Simulation summary

## LiO2Cl in Cmcm, at 1 GPa
HSE06+D3 results
atomic volume: 13.3 Å³ per atom
experimental value: LiO2Cl (P42/ncm) at ambient pressure: volume = 14.35 Å³/atom (293 K, diffraction)

## Cd5SSeTe3 in R3m
Stillinger-Weber (force field) results
C44: 22.47 GPa
Voigt-Reuss-Hill Poisson ratio ν_VRH: 0.282
speed of sound (longitudinal, polycrystalline): 3.740 km/s
speed of sound (shear waves, polycrystal): 2.059 km/s
Debye temperature from elastic constants: 218.2 K

## MnPtNi4 in Cmmm, +1.5% uniaxial strain along [100]
WC results
calculated E_gap: 0.00 eV

## CaCu2Zn2 in I4/mmm
PET-MAD-S 1.6 (machine-learned potential) results
Hill-averaged shear modulus GH: 20.30 GPa
modulus of elasticity (Hill average): 55.68 GPa
C11: 92.81 GPa
C12: 52.54 GPa
C13: 67.48 GPa
C33: 90.75 GPa

## PbZn3Te4 in P-43m
r²SCAN results
calculated E_gap: 0.21 eV

## K2NbSbO6 in Fm-3m
mBJ results
effective mass of electrons: 0.34 mₑ

## LiAgTa2Se6 in R3
r²SCAN results
remark: doubtful
ε∞ (isotropic average): 15.43
long-wavelength refractive index n∞ averaged over polarisation directions: 3.929

## NaInZrF6 in P312
HISS results
remark: doubtful
harmonic mean of the directional hole effective masses: 2.448 mₑ

## In2Al2N3Sb in Pm, +3% isotropic strain within the (100) plane
r2SCAN+SOC results
average DOS within approximately ±0.2 eV of the Fermi level: 0.110 states/eV per atom
E_strain: 18.51 meV atom⁻¹
mean biaxial stress (tension positive): 5.761 GPa

## HfGa2 in Cmcm
TM results
enthalpy of formation: -0.47 eV atom⁻¹

## Sc3VO4Br4 in Fmm2, at 6 GPa
HSE06+D3(BJ) results
maximum local spin moment: 1.627 μ_B

## Ba3Sr4O7 in Immm, -3.6% uniaxial strain along [001], other dimensions held
r²SCAN results
mean NN distance: 2.574 Å
distance from strontium to the closest atom in its first coordination shell: 2.487 Å
distance from strontium to the furthest atom in its first coordination sphere: 2.677 Å

## YPt2Al in R-3m
optB88-vdW results
enthalpy of formation: -1.18 eV atom⁻¹

## wurtzite ZnO in P63mc, +1.6% biaxial strain in the (11-20) plane
r²SCAN results
E_strain: 3.909 meV atom⁻¹
mean biaxial stress (tension positive): 3.196 GPa

## rhombohedral BiFeO3 in R3c, -1.5% uniaxial strain along [0001], other dimensions held
PBEsol+U results
calculated minimum vertical band gap: 2.518 eV

## GaAl2N3 in P63mc
r2SCAN0 results
calculated minimum vertical band gap: 5.802 eV
experimental value: GaAl2N3 (alloy, P63mc): band gap = 4.87 eV (film, optical transmittance and reflectance)